Simulation summary

crystal & space group & case & functional & result & measured \\
\hline
SnAgK & No. 139 & - & r2SCAN+rVV10 & volume 30 Å³/atom & - \\
Zn$_8$Ni$_4$Ho & No. 139 & (110) slab, spin-paired calculation & r²SCAN & surface energy 1.5 J/m2 & - \\
LaNiP & P63/mmc & - & r²SCAN & net moment 0.0 μB/atom & - \\
InCa$_2$N & No. 63 & (041) slab & r²SCAN & work function 3.0 eV & - \\
Ga$_2$Zr & No. 65 & - & r2SCAN+rVV10 & net moment 0.0 μB/atom & - \\
CuSr$_2$N$_2$ & No. 139 & - & r²SCAN & shear modulus 36 GPa; Young's modulus 93 GPa & - \\
TaOs3 & Pm-3m & (221) surface & r²SCAN & surface energy 3.1 J/m2 & - \\
Sr2Sc2O5 & C2/m & neutral O vacancy, O-rich & r²SCAN & defect formation energy 6.6 eV & - \\
ilmenite-type SnTiO$_3$ & No. 148 & - & HSE06 & computed band gap 1.9 eV & band gap 1.82 eV (powder, diffuse reflectance) \\
ZnMg$_2$Se$_2$S & No. 36 & - & HSE06 & computed band gap 3.6 eV & - \\
Cs12KAu4 & Im-3 & neutral K vacancy & r²SCAN & change of the net moment by a vacancy 0.00 μB & - \\
BiAuO2 & C2/c & - & G₀W₀@r2SCAN (with r2SCAN's spin-orbit coupling added) & computed least direct gap by G0W0 with spin-orbit coupling 2.51 eV; computed excess of the least direct gap over the band gap by G0W0 with spin-orbit coupling 0.27 eV & - \\
TlHo$_3$ & No. 221 & - & r²SCAN & shear modulus 31 GPa; Young's modulus 77 GPa & - \\
ZrHfSb & No. 62 & - & r²SCAN & net moment 0.0 μB/atom & - \\
FeMgSiO$_4$ & No. 62 & - & r2SCAN+U & largest atomic moment 3.49 μB; lead of parallel spins over the best other order -7 meV per magnetic atom & - \\
SrTe$_2$ & No. 205 & - & r2SCAN+rVV10 & net moment 0.0 μB/atom & - \\
V$_8$Y$_7$PrO$_{32}$ & No. 82 & - & r²SCAN & bulk modulus 153 GPa & - \\
Nb6Si5 & Ibam & - & r²SCAN & net moment 0.0 μB/atom & - \\
TcFe3Ga2 & Cmmm & - & r²SCAN & largest atomic moment 2.90 μB; magnetisation 0.00 T; size of the spin polarisation at Fermi level 0.00 %; lead of parallel spins over the best other order -7 meV per magnetic atom & - \\
ZrMnSr$_2$O$_6$ & No. 225 & - & HSE06 & energy of formation -2.9 eV/atom & - \\
Gd2BiI2 & P-3m1 & - & r2SCAN+rVV10 & exfoliation energy 13.7 meV/Å²; exfoliation energy without the dispersion term 2.05 meV/Å² & - \\
VCoSi & Pnma & (013) surface & r²SCAN & surface energy 2.7 J/m2 & - \\
Mn3FeRh2As3 & Amm2 & - & r²SCAN & volume 15 Å³/atom & - \\
MgAg$_2$SiSeS$_3$ & No. 8 & - & evGW0 & computed band gap 2.9 eV & - \\
HgBiO$_2$Cl & No. 11 & - & r2SCAN+rVV10 & net moment 0.0 μB/atom & - \\
scheelite-type MoBaO$_4$ & - & - & r²SCAN & electronic permittivity 3.38; lowest optical vibration at Γ 77 cm⁻¹; highest vibration at Γ, with the longitudinal shift 910 cm⁻¹; mean frequency of the polar vibrations 125 cm⁻¹ & - \\
BiGa$_2$Te & No. 123 & - & r2SCAN+rVV10 & energy of formation 0.0 eV/atom & - \\
HfGeO4 & I41/a & (001) surface & the study of adsorption in HSE06+D4 (starting from r2SCAN+rVV10's structures) & adsorption energy of H by HSE06+D4 0.73 eV & - \\
Hf2In & I4/mcm & - & r2SCAN+rVV10 & net moment 0.0 μB/atom & - \\
Al$_2$Co$_3$Fe & No. 123 & (110) slab & RPBE & adsorption energy of H by RPBE -0.50 eV; adsorption energy of N by RPBE -0.49 eV; adsorption energy of H less that of N by RPBE -0.003 eV & - \\
wurtzite AlN & P63mc & - & r2SCAN+rVV10 & density 3.28 g/cm³; energy above competing phases -1654 meV/atom; cohesive energy 5.95 eV/atom & density 3.25 g/cm³ (wurtzite, 300 K), cohesive energy 5.76 eV per atom (heats of formation) \\
ordered ZnSnSb$_{1.5}$P$_{0.5}$ & No. 5 & - & G0W0 with spin-orbit coupling & computed band gap 0.3 eV & - \\